compound	symmetry	system	theory	remark	result	measured
VN2S6	R3	+2.25% biaxial strain in the (0001) plane, other dimensions held	r²SCAN+D3(BJ)	-	mean NN distance 1.776 angstrom; shortest bond length from V to its first coordination sphere 2.323 angstrom; distance from vanadium to the furthest atom in its first coordination sphere 2.329 angstrom	-
AgBHg2S4	I-4, tetragonal	-	DFT (PBEsol)	-	G_Hill 22.38 GPa; Young's modulus (Voigt–Reuss–Hill average) 61.14 GPa; elastic stiffness coefficient c11 97.09 GPa; elastic stiffness coefficient c12 65.95 GPa; elastic stiffness coefficient c13 65.84 GPa	-
GaPtSc	P-62m, hexagonal	-	r2SCAN meta-GGA	-	enthalpy of formation -1.16 eV atom⁻¹	-
BaIrRhSn2	I-4m2, tetragonal	-	PET-OMat-S (machine-learned potential)	-	compression modulus 58 GPa	-
LiAgGa2Se4	I-4	-	HSE06 hybrid DFT	-	calculated minimum direct band gap 2.317 eV	Li0.5Ag0.5GaSe2 (alloy, I-42d): band gap 2.2 eV
ZrCo2P2	P-3m1	+3% uniaxial strain along [11-20], other dimensions held	DFT-LDA	-	N(E) within ~0.2 eV of EF 0.861 states/eV per atom	-
CuPdSrZn	R3m, rhombohedral	-	DFT (PBEsol)	-	enthalpy of formation -0.36 eV atom⁻¹	-
Ni2YZn	P63/mmc, hexagonal	-	SevenNet-0 (machine-learned potential)	-	enthalpy of formation -0.42 eV atom⁻¹	-
As5Ca5P3	Cm, monoclinic	-	DFT (PBEsol)	-	compression modulus 51 GPa	-
arsenopyrite-type RuSbTe	P21/c	-	PBEsol+DMFT	-	maximum dynamically screened moment of a d shell in the paramagnetic state 0.025 μ_B; largest instantaneous d-electron local moment 1.386 μ_B	-
BaBiLi2P	I4mm, tetragonal	-	DFT-LDA	-	N(E) within ~0.2 eV of EF 0.203 states/eV per atom	-
Sc3TiGa2Co6	Immm	-	PBEsol+DMFT	-	maximum dynamically screened moment of a d shell in the paramagnetic state 0.201 μ_B; largest instantaneous d-electron local moment 1.596 μ_B; quasiparticle mass enhancement 1.454	-
NbO6ScSr2	Fm-3m, cubic	-	DD-r²SCANH	-	calculated band gap 5.01 eV	-
magnesium metasilicate post-perovskite	-	-	HSE06+D3(BJ)	-	calculated band gap 7.19 eV	MgSiO3 (enstatite, Pbca): band gap 8.8 eV (300 K, normal-incidence specular reflectance)
In2Sb4SnZn	I-42m, tetragonal	-	r2SCAN meta-GGA	-	enthalpy of formation -0.17 eV atom⁻¹	-
BaBiNa	F-43m, cubic	-	PET-OMat-S (machine-learned potential)	-	enthalpy of formation -0.69 eV atom⁻¹	-
In2Pd3Zn	P4/mmm, tetragonal	same cell size and shape as Mg2Pd3Zn	HSE06 hybrid DFT	-	N(E) within ~0.2 eV of EF 0.326 states/eV per atom	-
As2Ca3La3PS3	Cm, monoclinic	-	HISS	doubtful	effective mass of electrons 0.33 m₀	-
KNO2 (potassium nitrite)	C2, monoclinic	-	DFT (PBEsol)	doubtful	harmonic average of the effective mass of holes over crystal directions 5.952 m₀	-
TeO3 (tellurium trioxide)	Pnna, orthorhombic	-	r2SCAN meta-GGA	-	a 5.141 angstrom; lattice constant b 4.819 angstrom; lattice constant c 8.363 angstrom; theoretical density 5.630 g/cm^3; mean NN distance 1.921 angstrom; average distance from Te to its 6 nearest neighbors 1.938 angstrom	TeO3 (α): density 5.08 g/cm³
GaN	P63/mmc	-	PET-OMAD-S (machine-learned potential)	-	cell volume per atom 9.6 Å³/atom	GaN (P63mc): volume 11.52 Å³/atom (diffraction)
AlNbO4	Pnc2	-	HISS	-	calculated minimum direct band gap 5.909 eV	-
MgPbSe2	Pmn21, orthorhombic	-	DFT (PBEsol)	-	cell volume per atom 26.2 Å³/atom	-
GaInS2	R3m, rhombohedral	-	MACE-MPA-0 (machine-learned potential)	-	elastic stiffness coefficient c11 61.54 GPa; elastic stiffness coefficient c12 70.76 GPa; elastic stiffness coefficient c13 13.13 GPa; elastic stiffness coefficient c33 36.32 GPa; elastic stiffness coefficient c44 7.90 GPa	-
In2Au2Pd	P-3m1	-	DFT (PBEsol)	without LO-TO splitting	highest-frequency Γ mode without LO–TO splitting 157 1/cm	-
AgBr3Sn	P1, triclinic	-	DFT (PBEsol)	-	wavenumber of the lowest-lying optical phonon at the Brillouin zone centre (negative if imaginary) 22.30 1/cm; ε∞ (isotropic average) 4.946; mean long-wavelength refractive index 2.224	-
AlCu3Ga2	P4/mmm, tetragonal	-	r²SCAN-L	-	cell volume per atom 13.5 Å³/atom	-
AgCuSi2Sr	I-4m2, tetragonal	-	r2SCAN meta-GGA	-	enthalpy of formation -0.31 eV atom⁻¹	-
CdZn2S2Te	P3m1	-	r2SCAN meta-GGA	-	effective mass of electrons 0.15 m₀	-
Al3Ca2	Immm, orthorhombic	-	HISS	-	cell volume per atom 24.7 Å³/atom	-
ClHN2Sr4	R-3m, rhombohedral	-	optPBE-vdW	without LO-TO splitting	highest-frequency Γ mode without LO–TO splitting 766 1/cm	-
IK2NaO	P4/mmm, tetragonal	-	DFT (PBEsol)	-	elastic stiffness coefficient c33 54.30 GPa; elastic stiffness coefficient c44 17.90 GPa; νH 0.226; isotropic aggregate VP 3.848 km/s; speed of sound (shear waves, polycrystal) 2.289 km/s; elastic Debye temperature θD 253.1 K	-